Computed values

MACE-MPA-0 (machine-learned potential) predicts that MoVSe₄ (Pc, monoclinic) has a volume of 20.5 Å³ per atom.
rev-vdW-DF2 gives MgGeTe₃ (Pm, monoclinic) (-1.2% biaxial strain in the (001) plane) a volume of 29.6 Å³ per atom.
GGA-PBE predicts that PrTiO3 (R-3c) (-2% biaxial strain in the (0001) plane) has a density of states within about 0.2 eV of the Fermi level of 1.083 states/eV per atom, a spin polarisation near the Fermi level of 72.77 %, a largest spin moment on one atom of 2.179 μB, an energy relative to the unstrained cell of 9.845 meV/atom and a mean in-plane stress, positive in tension of -6.419 GPa. Experiment gives unstrained PrTiO3 (phase not stated) an ordered moment of 1.35 μB (for Pr, 7 K, neutron diffraction).
GGA-PBE predicts that WMo₂ (C2/m, monoclinic) (+2% biaxial strain in the (001) plane) has a density of states within about 0.2 eV of the Fermi level of 0.558 states/eV per atom.
r²SCAN gives rock-salt TaC (at 10 GPa) a density of states within about 0.2 eV of the Fermi level of 0.296 states/eV per atom and a mean Fermi velocity of 10.18 10⁵ m/s.
MEAM (force field) predicts that Fe₂Co₃Ni₂ (I4mm, tetragonal) (+1.2% uniaxial strain along [110]) has a volume of 11.3 Å³ per atom.
GGA-PBEsol predicts that beta-Ge3N4 (P63/m) (started as P63) (remark: doubtful) has a formation energy of -0.16 eV per atom. In the lab, Ge3N4 (phase not stated) shows a formation enthalpy of -61.9 kJ/mol, or -0.0917 eV/atom (298 K).
TPSS predicts that MgZnW₂O₈ (P2, monoclinic) has a mean electron effective mass of 1.71 electron masses.
PET-OMat-S (machine-learned potential) predicts that B2 CoFe (-3.6% biaxial strain in the (001) plane) has a volume of 11.2 Å³ per atom. In experiments on unstrained CoFe (Pm-3m), the volume is 11.66 Å³/atom (diffraction).
MACE-MPA-0 (machine-learned potential) gives Mg2Pd (P6222) a shear modulus (Hill average) of 24.66 GPa, a Young's modulus (Hill average) of 65.64 GPa, an elastic constant C11 of 106.3 GPa, an elastic constant C12 of 46.75 GPa, an elastic constant C13 of 38.76 GPa and an elastic constant C33 of 120.6 GPa.
GGA-PBEsol gives Sn3Si5 (P3m1) a formation energy of 0.16 eV per atom.
r2SCAN+rVV10 predicts that WMoS₃Se (Cm, monoclinic) (-3% biaxial strain in the (100) plane) has a hole mass (harmonic mean over directions) of 0.888 m_e.